Calculated properties

## trigonal Ag2SrS2 (space group #164)
PET-OMAD-S (machine-learned potential) results
Voigt–Reuss–Hill shear modulus: 24.60 GPa
Young's modulus E in the Hill approximation: 65.33 GPa
c11: 103.7 GPa
c12: 48.60 GPa
c13: 43.26 GPa
c33: 92.99 GPa

## hexagonal TiHfNS (space group #186)
MACE-MPA-0 (machine-learned potential) results
Voigt–Reuss–Hill shear modulus: 88.60 GPa
Young's modulus E in the Hill approximation: 220.8 GPa
c11: 260.2 GPa
c12: 76.12 GPa
c13: 95.83 GPa
c33: 247.1 GPa

## monoclinic Hg3CdSeS2Te (space group #8)
PET-MAD-S 1.6 (machine-learned potential) results
Voigt–Reuss–Hill shear modulus: 12.43 GPa
Young's modulus E in the Hill approximation: 34.32 GPa
maximum phonon frequency at Γ (simulation cell): 247.4 cm^-1
enthalpy of mixing ΔH_mix from the R3m end members CdHg3Se3Te and CdHg3S3Te: 2.073 meV per atom
VRH Poisson's ratio: 0.381
longitudinal wave velocity of the polycrystalline aggregate: 3.029 km s⁻¹

## Nb3VMo4 (space group P4/mmm)
PET-OMat-S (machine-learned potential) results
Voigt–Reuss–Hill shear modulus: 50.90 GPa
Young's modulus E in the Hill approximation: 141.4 GPa
c11: 334.6 GPa
c12: 151.8 GPa
c13: 150.4 GPa
c33: 336.9 GPa

## triclinic CuYNa2I5Br (space group #1)
PBEsol results
Voigt–Reuss–Hill shear modulus: 5.04 GPa
Young's modulus E in the Hill approximation: 13.35 GPa
VRH Poisson's ratio: 0.325
longitudinal wave velocity of the polycrystalline aggregate: 2.136 km s⁻¹
shear sound speed (polycrystalline): 1.087 km s⁻¹

## AlB2-type ScB2
PET-OMAD-S (machine-learned potential) results
Voigt–Reuss–Hill shear modulus: 181.2 GPa
Young's modulus E in the Hill approximation: 405.7 GPa
c11: 472.1 GPa
c12: 53.68 GPa
c13: 60.24 GPa
c33: 328.6 GPa
expt.: Young's modulus = 480 GPa (experiment quoted from Levchenko et al.)

## monoclinic GaInAt6 (space group #5)
PET-MAD-S 1.6+D3(BJ) (machine-learned potential) results
Voigt–Reuss–Hill shear modulus: 9.75 GPa
Young's modulus E in the Hill approximation: 25.01 GPa
maximum phonon frequency at Γ (simulation cell): 161.8 cm^-1
VRH Poisson's ratio: 0.282

## tetragonal AgPtBa2N (space group #123)
SevenNet-0 (machine-learned potential) results
Voigt–Reuss–Hill shear modulus: 25.32 GPa
Young's modulus E in the Hill approximation: 68.41 GPa
c11: 75.28 GPa
c12: 41.61 GPa
c13: 60.59 GPa
c33: 373.9 GPa

## cubic GaNiRuSc (space group #216)
PET-OMat-S (machine-learned potential) results
Voigt–Reuss–Hill shear modulus: 67.55 GPa
Young's modulus E in the Hill approximation: 176.6 GPa
c11: 229.1 GPa
c12: 114.8 GPa
c44: 75.53 GPa
VRH Poisson's ratio: 0.307

## Al7P3As4 (space group R3m)
PET-OMAD-S (machine-learned potential) results
Voigt–Reuss–Hill shear modulus: 38.81 GPa
Young's modulus E in the Hill approximation: 99.09 GPa
c11: 133.7 GPa
c12: 48.32 GPa
c13: 39.57 GPa
c33: 142.8 GPa

## cubic W5Ta3 (space group #229)
PET-OMAD-S (machine-learned potential) results
Voigt–Reuss–Hill shear modulus: 82.06 GPa
Young's modulus E in the Hill approximation: 221.9 GPa
c11: 358.8 GPa
c12: 196.1 GPa
c44: 82.56 GPa
VRH Poisson's ratio: 0.352

## monoclinic CoCu2SiS4 (space group #7)
PET-OMat-S (machine-learned potential) results
remark: not the ground state
Voigt–Reuss–Hill shear modulus: 32.49 GPa
Young's modulus E in the Hill approximation: 85.48 GPa
VRH Poisson's ratio: 0.315
longitudinal wave velocity of the polycrystalline aggregate: 5.510 km s⁻¹
shear sound speed (polycrystalline): 2.862 km s⁻¹
elastic-constant Debye temperature TD: 364.4 K

## rhombohedral ScC3O6H3 (space group #160)
MACE-MPA-0 (machine-learned potential) results
Voigt–Reuss–Hill shear modulus: 36.20 GPa
Young's modulus E in the Hill approximation: 91.13 GPa
c11: 140.8 GPa
c12: 70.83 GPa
c13: 28.75 GPa
c33: 75.27 GPa

## orthorhombic Au2Pd3Zr (space group #65)
SevenNet-l3i5 (machine-learned potential) results
Voigt–Reuss–Hill shear modulus: 38.88 GPa
Young's modulus E in the Hill approximation: 106.6 GPa
VRH Poisson's ratio: 0.371
longitudinal wave velocity of the polycrystalline aggregate: 3.826 km s⁻¹
shear sound speed (polycrystalline): 1.733 km s⁻¹
elastic-constant Debye temperature TD: 225.4 K

## monoclinic Au2AgCsSe2 (space group #12)
PET-OMat-S (machine-learned potential) results
Voigt–Reuss–Hill shear modulus: 4.26 GPa
Young's modulus E in the Hill approximation: 10.98 GPa
VRH Poisson's ratio: 0.290
longitudinal wave velocity of the polycrystalline aggregate: 1.517 km s⁻¹
shear sound speed (polycrystalline): 0.825 km s⁻¹
elastic-constant Debye temperature TD: 83.69 K

## tetragonal Ga3AuSc4 (space group #123)
PET-MAD-S 1.6 (machine-learned potential) results
Voigt–Reuss–Hill shear modulus: 28.52 GPa
Young's modulus E in the Hill approximation: 76.45 GPa
c11: 128.9 GPa
c12: 38.45 GPa
c13: 70.61 GPa
c33: 102.5 GPa